DFT results

ZrCuSiAs (P4/nmm), Ta substituting for Zr, 1 in 8 by DFT (LDA) (remark: doubtful: it includes the strain energy of another functional's geometry) → substitution energy 1.64 eV
GeSiN2O (P21) by HSE06@PBE → calculated min. direct gap 5.401 eV
cubic Ag3Pt (Pm-3m) by DFT-PBEsol → average volume per atom 16.1 Å^3/atom
trigonal ordered GaTe0.5Se0.5 (P3m1), two-dimensional (2D) nanosheet, 2 ML by HSE06@PBE → calculated band gap 1.63 eV [observed: GaTe0.5Se0.5 (alloy, monoclinic, C2/m): band gap 1.8 eV (nanostructure, photoluminescence)]
tetragonal LaCuOSe (P4/nmm), (100) surface, 8.1 Å thick film by DFT-PBEsol → E_vac − E_VBM 3.67 eV
α-PbO2-type GeO2, (100) surface, 8.8 Å thick film by revPBE (remark: doubtful: it includes the strain energy of another functional's geometry) → surface formation energy 1.17 J/m^2
monoclinic Au3CuSn4 (C2/m), (100) surface, 5.5 Å thick film by DFT-PBE → average nearest-neighbour interatomic distance 2.703 Å, film thickness measured between the outermost atomic centers 5.207 Å, shortest interatomic distance 2.606 Å
Si2GeSn (R3m), (11-20) surface, 6.1 Å film, hydrogen-capped by DFT (LDA) → calculated band gap 1.42 eV
tetragonal Na4MnN2S (P4/mmm) by DFT (LDA) → average DOS within approximately ±0.4 eV of the Fermi level 0.319 states/eV per atom
orthorhombic ordered Sn0.125Si0.375Ge0.5 (Pmm2) by DFT-PBEsol → a-axis lattice constant 4.022 Å, b lattice parameter 8.055 Å, cell length c 5.675 Å
trigonal Ti2InN3 (P-3m1), (10-10) surface, 8.0 Å thick film by DFT-PBEsol → average DOS within approximately ±0.2 eV of the Fermi level 0.289 states/eV per atom
monoclinic ordered SbAsSe1.5Te1.5 (Cm) by r²SCAN+D3(BJ) → calculated widest gap in the density of states around EF 0.257 eV, calculated occupied-unoccupied gap 0.257 eV